Calculated properties

Compound, Symmetry, System, observed, Functional, Volume [Å³/atom]
Ru2NiPdP2, "P-4m2, tetragonal", -, -, HSE06, 13.3
RuGeSi, "P-62m, hexagonal", -, -, HSE06, 14.4
MgAg2SnSe4, "I-42m, tetragonal", -0.5% biaxial strain in the (100) plane, -, rMS-RPBEl, 28.0
barium silicide, "P4332, cubic", +1% biaxial strain in the (111) plane, unstrained BaSi2 (P-3m1): volume = 25.20 Å³/atom (diffraction), HISS, 25.5
Ag2Au4In, "Cm, monoclinic", -, -, vdW-DF2, 21.2
InGa5N5Sb, "P3m1, trigonal", -, -, HSE06, 14.7
SnSi5, "P3m1, trigonal", +1.5% biaxial strain in the (0001) plane, -, PBEsol, 22.7
SnHg2ZnTe4, P3m1, -, -, r²SCAN, 35.9